Simulation summary

compound & symmetry & system & theory & remark & result & observed \\
\hline
MoWCr2N4 & Pmm2 & - & DFT-PBEsol & - & near-Fermi-level density of states (DOS, window half-width ≈ 0.2 eV) 0.632 states/eV per atom; spin polarization around the Fermi energy 11.91 %; largest local spin magnetic moment μ_spin 0.940 μ_B & - \\
chalcopyrite CdSiAs2 & I-42d & - & DFT-PBEsol & doubtful: the k-mesh, or the interpolation on it, may be too coarse & ε(0) 16.5 & - \\
alpha-SnSe & - & -1.2% (100) biaxial strain & rev-vdW-DF2 & - & cell volume per atom 26.8 Å³ per atom & unstrained SnSe (Fm-3m): volume = 27.27 Å³/atom (diffraction) \\
α′-Ag3In & Pm-3m & - & DFT-r2SCAN & - & unit-cell parameter a 4.188 Å; density 9.911 g/cm3; mean nearest-neighbour (NN) spacing 2.961 Å & a = 4.144 Å (diffraction) \\
Ga3AlAs2Bi2 & Cm & - & DFT-PBEsol & - & density 6.199 g/cm3; mean nearest-neighbour (NN) spacing 2.528 Å; unit-cell parameter a 14.01 Å; unit-cell parameter b 4.236 Å; lattice parameter c 7.368 Å; conventional unit cell angle β 99.97 degrees & - \\
Al2AsSb & P-4m2 & +1% biaxial strain in the (001) plane & PBEsol0 & - & theoretical energy gap 1.99 eV & - \\
SnZrS4 & - & freestanding sheet & HSE06@PBE & - & EA 5.99 eV & - \\
GaB2N2P & Cm & - & DFT (LDA) & - & lowest ω_opt(Γ) (< 0 if imaginary) -72.45 cm⁻¹ & - \\
Al2B4N3As3 & P3m1 & - & rev-vdW-DF2 & - & near-Fermi-level density of states (DOS, window half-width ≈ 0.4 eV) 0.285 states/eV per atom & - \\
KSrCO3F & P-6m2 & +1.5% uniaxial strain along [0001] & PET-MAD-S 1.6+D3(BJ) (machine-learned potential) & - & cell volume per atom 15.9 Å³ per atom & unstrained KSrCO3F (P-6m2): volume = 16.07 Å³/atom (293 K, diffraction) \\
BiScSr2O6 & P4/mmm & - & SevenNet-0 (machine-learned potential) & - & cell volume per atom 14.7 Å³ per atom & - \\
SnCuSc2N4 & P-6m2 & - & DFT-PBEsol & - & near-Fermi-level density of states (DOS, window half-width ≈ 0.2 eV) 0.422 states/eV per atom & - \\